{"compound": "moncheite (platinum ditelluride)", "system": "-2.4% (0001) biaxial strain, out-of-plane dimension fixed", "method": "rev-vdW-DF2", "computed band gap [eV]": 0.00, "experimental value": "PtTe2 (1T monolayer, P-3m1): band gap = 0.51 eV (monolayer, film, scanning tunneling spectroscopy)"}
{"compound": "MgHg5ZnTe7", "space_group": "R3m", "method": "r²SCAN", "computed band gap [eV]": 0.00}